Simulation summary

| Crystal | Space group | Case | Functional | Remark | Magnetic moment per atom [Bohr magnetons per atom] | lab value |
|---|---|---|---|---|---|---|
| tetragonal HfVNi2Ge4 | P4mm | - | PBEsol | - | 0.1 | - |
| trigonal WCrSi2C4 | P3m1 | - | rev-vdW-DF2 | - | 0.2 | - |
| tetragonal MnPt5Fe2 | I4/mmm | - | BLYP | not the ground state | 1.4 | - |
| Mn3SnN antiperovskite | - | - | WC | - | 1.9 | saturation moment per atom = 0.396 μB (perovskite, ferromagnetic, per Mn atom) |
| orthorhombic Co3Pt3Ni2 | Fmmm | - | PBEsol | - | 1.0 | - |
| cubic MnCo2Sn | Fm-3m | applied [110]–[001] shear of +3.38% | r2SCAN | - | 1.3 | unstrained MnCo2Sn (Fm-3m): saturation moment per atom = 1.27 μB (saturation magnetisation) |
| orthorhombic CaMn2NAs | Cmcm | - | r2SCAN | - | 0.0 | - |
| trigonal Ba3CaFeRuO9 | P3m1 | - | AM05 | - | 0.3 | - |
| rhombohedral FrFeF6 | R-3m | constrained to the FrRuF6 lattice | PBEsol | - | 0.4 | - |
| cubic Fr2MnCl6 | Fm-3m | - | LAK | - | 0.3 | - |
| tetragonal MnGaAl | P42/mmc | - | WC | - | 0.4 | - |
| ZrMnAu4 | C2/m | - | PBEsol | - | 0.7 | - |
| triclinic CuSnF6 | P-1 | - | PBEsol+D3(BJ) | - | 0.1 | - |
| zincblende MnTe | - | constrained to the MgTe lattice | WC | - | 2.5 | - |
| PrNiB2 | Amm2 | - | PBEsol+SOC | - | 0.0 | - |
| monoclinic ordered GdInSe2.5S0.5 | Cm | - | r²SCAN0 | - | 1.4 | - |
| CoPt3Ni4 | P4/mmm | - | PBEsol | - | 0.7 | - |
| V2AgPd5 | I4/mmm | on the lattice of V2NiPd5 | vdW-DF2 | - | 0.4 | - |
| tetragonal Fe4PdPt3 | I4/mmm | - | LDA | - | 1.6 | - |
| CoGa2Se4 | I-42m | +0.75% biaxial strain in the (001) plane | PBEsol | - | 0.0 | - |
| tetragonal Y2TiNbGe2 | P-4m2 | - | r²SCAN+D3(BJ) | - | 0.1 | - |
| hexagonal GdCuO2 | P63/mmc | -3% biaxial (0001) strain at constant perpendicular cell length | PBEsol+SOC | - | 1.7 | - |
| tetragonal Ca3Ru2Au | P4/mmm | - | HSE06 | doubtful | 0.5 | - |
| cubic CoV | Pm-3m | - | r²SCAN-L | - | 1.0 | - |